Calculated properties

At the r2SCAN level, B2 LuAu (+3% biaxial strain in (001), no Poisson relaxation) shows a phonon-limited resistivity at 300 K of 24 μΩ cm.
At the AM05 level, CuAu-ordered InGaP2 (space group P-4m2) shows a mean electron effective mass of 0.09 m_e. Experimentally, InGaP2 (alloy, F-43m) has an electron mass of 0.092 m_e (film, optically detected cyclotron resonance).